Calculated properties

Compound	Symmetry	System	Theory	Remark	Result	expt.
Ca2BaI6	R-3m	-	rVV10	-	hole mass (harmonic mean over directions) 0.696 m_e; shear modulus (Hill average) 6.92 GPa; Young's modulus (Hill average) 17.99 GPa; elastic constant C11 26.33 GPa; elastic constant C12 10.26 GPa	-
HfTa3CN3	Pm-3m	-	DFT-LDA	-	lowest optical phonon at the zone centre (negative if imaginary) 110.7 cm⁻¹	-
Zr2MoAu	Fm-3m	+3% biaxial strain in the (001) plane	PET-OMat-S (machine-learned potential)	without LO-TO splitting	top optical phonon 202 cm⁻¹	-
Pt2LaSrP2	P-3m1	-	DFT (PBEsol)	-	bulk modulus 106 GPa	-
Zn4CuPtLa2	Amm2	-	optB86b-vdW	doubtful: it includes the strain energy of another functional's geometry	energy of formation -0.52 eV per atom	-
Ga2CoNb	P4/mmm	-2% [100] uniaxial strain	r2SCAN meta-GGA	-	net moment 0.15 μB per atom	-
TaReS3Se	P3m1	-	SCAN+rVV10	-	volume 19.4 Å³ per atom	-
TiAg2Cs2Te4	C222	-	DFT-LDA	-	volume 32.1 Å³ per atom	-
SbGeSi6	R3	-	GFN1-xTB (tight binding)	-	density of states within about 0.2 eV of the Fermi level 0.352 states/eV per atom	-
Al4Li3Sr2Si	P-4m2	same cell size and shape as Sr2Zn3Al4Si	DFT-LDA	-	density of states within about 0.2 eV of the Fermi level 0.453 states/eV per atom	-
A15 V3Pt	Pm-3n	+0.8% biaxial strain in the (001) plane	r2SCAN meta-GGA	-	volume 13.8 Å³ per atom	unstrained V3Pt (Pm-3n): volume 13.89 Å³/atom (diffraction)
Sn2ZnNiO6	R3	-	HSE06 hybrid DFT	-	energy of formation -1.56 eV per atom	-